Simulation summary

PbSb2O6-type CaSb2O6 (space group P-31m), +0.8% biaxial strain in the (10-10) plane / DFT (PBEsol) / volume 14 Å³ per atom [experiment: unstrained CaSb2O6 (P-31m): volume = 13.27 Å³/atom (294 K, diffraction)]
SnSi5Ge6 (space group C2, monoclinic), +2% axial strain in the [010] direction / GFN1-xTB (tight binding) / volume 24 Å³ per atom
ScLuY2O6 (space group P3m1, trigonal), ordered, space group P3m1, 30% unlike pairs / DFT (PBE) / volume 13 Å³ per atom
YGe3 (space group Cmcm, orthorhombic) / PET-MAD-S 1.6 (machine-learned potential) / volume 21 Å³ per atom